DFT results

compound, space group, system, lab value, functional, remark, result
AlB2-type LuB2, P6/mmm, -, -, LDA (VWN), -, DOS within ~0.2 eV of E_F 0.292 states/eV per atom; avg. Fermi velocity v_F 6.809 10⁵ m/s
zinc-blende ZnS, -, -, "thermal conductivity 0.26 W/(cm K) (zincblende, 300 K)", PBEsol, -, "κ_l,avg (300 K) 41.89 W/mK; average κ_L at room temperature (isotopically pure) 48.42 W/mK"
TiOS, P213, -, -, PET-OMAD-S (machine-learned potential), -, polycrystalline longitudinal sound velocity 7.391 km s⁻¹; transverse sound velocity v_t of the polycrystalline aggregate 3.671 km s⁻¹; Θ_D (elastic) 523.1 K
rock-salt CaS, Fm-3m, +1.5% biaxial strain in the (001) plane, unstrained CaS (Fm-3m): volume 23.03 Å³/atom (diffraction), LDA, -, volume 22.1 Å³/atom
rock-salt cesium chloride, "Fm-3m, No. 225", -, "CsCl (CsCl type, Pm-3m): shear modulus 9.91 GPa (293 K, Hill average from single-crystal constants, ultrasonic pulse); CsCl (Pm-3m): Young's modulus 25 GPa", PBEsol, -, G_VRH 6.66 GPa; polycrystalline Young's modulus (Hill) 17.37 GPa; stiffness matrix element C11 34.14 GPa; stiffness matrix element C12 5.20 GPa; stiffness matrix element C44 3.72 GPa
Ca2N, R-3m, +1.5% biaxial strain in the (0001) plane, unstrained Ca2N (R-3m): plasma energy 2.78 eV (Drude-Lorentz fit to reflectivity), r2SCAN, -, "DOS within ~0.2 eV of E_F 0.273 states/eV per atom; avg. Fermi velocity v_F 5.113 10⁵ m/s; Drude ħω_p (rms average over x, y and z) 2.777 eV; Drude ħω_p (ab-plane component) 3.343 eV; c-axis unscreened plasma energy 0.883 eV; direction-averaged ρλ 32.82 10⁻¹⁶ Ω m²"
trigonal zinc silicon nitride, "P3m1, No. 156", 3 GPa, -, PBEsol, without LO-TO splitting, highest Γ-point phonon frequency 1014 cm-1
zinc-blende GaSb, F-43m, at 1 GPa, "GaSb (ZnS type, F-43m) at ambient pressure: band gap 0.7 eV (298 K)", B3PW91, -, calculated bandgap energy 1.20 eV
rhombohedral AlBAs₂, "R3m, No. 160", (0001) in-plane biaxial strain of -1.5%, -, PBEsol, doubtful: the gap is so narrow that the bands may be crossed or inverted, calculated bandgap energy 0.12 eV
zinc-blende ZnSe, F-43m, at 1 GPa, ZnSe (F-43m) at ambient pressure: hole mass 0.6 m_e (density-of-states), AM05, -, hole effective mass (harmonic mean over directions) 0.234 m_e
Cs2TiCl6, Fm-3m, "+1.6% biaxial strain in the (001) plane, other dimensions held", -, PBEsol, -, strain energy per atom 0.640 meV per atom; average in-plane stress (tensile positive) 0.386 GPa
B1 lithium fluoride, -, -, band gap 13.6 eV (NaCl structure), HSE06@PBE, -, calculated bandgap energy 11.44 eV